HSE06 hybrid DFT predicts that wolframite-type MnMoO₄ (cell parameters taken from MgMoO₄) has an absorption edge at α = 10 μm⁻¹ of 1.920 eV, a spectral reflectance at 589 nm of 35.22 %, a refractive index at 589 nm of 3.681, an imaginary refractive index (589 nm) of 0.904, a refractive index at 193 nm of 2.168 and an imaginary refractive index (193 nm) of 1.372. As measured, unstrained MnMoO4 (C2/m) has a refractive index of 2.11 (mean index, strongly birefringent).

HSE06 hybrid DFT predicts that ordered PbS₀.₄Se₀.₂Te₀.₄ (#107) (remark: doubtful: the cells may differ in a second way, such as a distortion that only some of them made, so their differences needn't come from the stated change) has a theoretical energy band gap of 0.97 eV.

GGA-PBEsol predicts that CoNi₅Cu₄ (#123) (remark: doubtful) has a spin polarization near the Fermi level of -32.78 %.

r2SCAN+rVV10 gives R-phase NiTi (#147) (+2.25% shear deformation between [0001] and [11̄00]) a density of states N(E) averaged over approximately EF ± 0.4 eV of 1.076 states/eV per atom.

vdW-DF3-opt2 gives Ti₄Ag₃Au₅ (#107) (ordered, space group I4mm, 60% unlike pairs) (remark: doubtful: it includes the strain energy of another functional's geometry) a total-energy difference E − E(ordered Imm2) of 1.549 meV per atom.

PET-OMat-S (machine-learned potential) predicts that FeCo₄Cu₃ (#47) has an atomic volume of 11.3 Å^3/atom.

DFT-LDA gives Hg2AgSb (Amm2) a density of states N(E) averaged over approximately EF ± 0.2 eV of 0.146 states/eV per atom.

GGA-PBEsol predicts that TiMoCo₆ (#225) has a Hill-averaged Poisson ratio of 0.260, an aggregate compressional wave velocity VP of 7.090 km/s, a transverse sound velocity vt of the polycrystalline aggregate of 4.036 km/s and a Debye temperature (elastic) of 600.9 K.

GGA-PBEsol gives BeSnPSb (#9) (cell parameters taken from BeSnPAs) a density of states N(E) averaged over approximately EF ± 0.2 eV of 0.041 states/eV per atom, a modulus of rigidity (Hill average) of 41.58 GPa, a VRH-averaged elastic modulus E of 109.5 GPa, a Hill-averaged Poisson ratio of 0.316, an aggregate compressional wave velocity VP of 5.240 km/s and a transverse sound velocity vt of the polycrystalline aggregate of 2.716 km/s.

GGA-PBEsol gives BaHfAs₂O₈ (#164) (cell parameters taken from BaHfV₂O₈) a modulus of rigidity (Hill average) of 35.85 GPa, a VRH-averaged elastic modulus E of 90.62 GPa, an elastic stiffness constant C11 of 144.2 GPa, an elastic stiffness constant C12 of 65.47 GPa and an elastic stiffness constant C13 of 25.13 GPa.

PET-MAD-S 1.6 (machine-learned potential) gives IrMoO₅ (#51) (remark: without LO-TO splitting) a top zone-centre optical mode of 826 cm⁻¹.

BLYP gives Ba₂ScO₄ (#139) (remark: doubtful: it includes the strain energy of another functional's geometry) a formation energy per atom of -3.01 eV per atom.

SCAN+rVV10 gives Mg₂SiS₄ (#164) a hole eff. mass (directional harmonic avg.) of 2.222 m0.

HSE06 hybrid DFT gives ordered GeS₀.₂Se₀.₆Te₀.₂ (#160) a theoretical energy band gap of 0.50 eV.

HSE06 hybrid DFT gives KCaNb₂O₆ (#65) (remark: doubtful: it includes the strain energy of another functional's geometry) a formation energy per atom of -2.80 eV per atom.

r2SCAN meta-GGA predicts that Ag₂Cu₃CoSn₂ (#6) has a density of states N(E) averaged over approximately EF ± 0.2 eV of 0.486 states/eV per atom.

GLLB-SC predicts that Rb2GeClBr5 (I4mm) (+1.6% biaxial strain in the (001) plane) has a me* of 0.54 m0.

r2SCAN meta-GGA gives SrLaCu₂Ge₁₂ (#139) a unit cell dimension a of 7.029 Å, a c-axis length of 13.31 Å, a ρ of 6.185 g/cm3, an average distance from each atom to its closest neighbor of 2.596 Å, a min. Cu–1NN distance of 2.622 Å and a largest Cu–ligand distance in the first coordination shell of 2.910 Å.

GW (G₀W₀@r2SCAN) gives PbSnS2 (Amm2) (+2% biaxial strain in the (001) plane) (remark: doubtful: the k-points may have missed a band edge, or a crossing of bands) a theoretical energy band gap of 1.26 eV. Measurements on unstrained PbSnS2 (Pnma) find an optical gap of 1.05 eV.

DFT-LDA gives Zr2Ir2GaAl (P-6m2) a density of states N(E) averaged over approximately EF ± 0.2 eV of 0.746 states/eV per atom.

PET-OMat-S+D3(BJ) (machine-learned potential) predicts that Ba₄Au₂BiP (#47) has a modulus of rigidity (Hill average) of 17.79 GPa, a VRH-averaged elastic modulus E of 45.66 GPa, a Hill-averaged Poisson ratio of 0.284, an aggregate compressional wave velocity VP of 2.794 km/s, a transverse sound velocity vt of the polycrystalline aggregate of 1.536 km/s and a Debye temperature (elastic) of 159.6 K.

HSE06 hybrid DFT predicts that ZnO (#216) (+3.38% shear deformation between [110] and [001]) has a theoretical smallest direct gap of 2.350 eV and a median optical excitation energy of 9.091 eV. Experiment gives unstrained ZnO (zinc blende, F-43m) a band gap of 3.27 eV.

r2SCAN+D3(BJ) gives C₈H₁₈N₄O₆ (#14) (at 0.5 GPa) a unit cell dimension a of 7.635 Å, a b of 6.319 Å, a c-axis length of 12.69 Å, a ρ of 1.570 g/cm3, an average distance from each atom to its closest neighbor of 1.126 Å and a min. H–1NN distance of 1.017 Å. When C8H18N4O6 (P21/c) is measured, a = 7.74, b = 6.44, c = 13.54 Å (150 K, neutron diffraction structure, on the paper's own axes).

PBEsol+DMFT gives Ba₂HfNbO₆ (#225) (ε_biax = +3% in the (111) plane, all other strains zero) a largest lasting magnetic moment of any d shell in the paramagnetic regime of 0.504 Bohr magnetons, a maximum instantaneous local moment of a d shell of 1.489 Bohr magnetons and a quasiparticle mass renormalization of 1.597.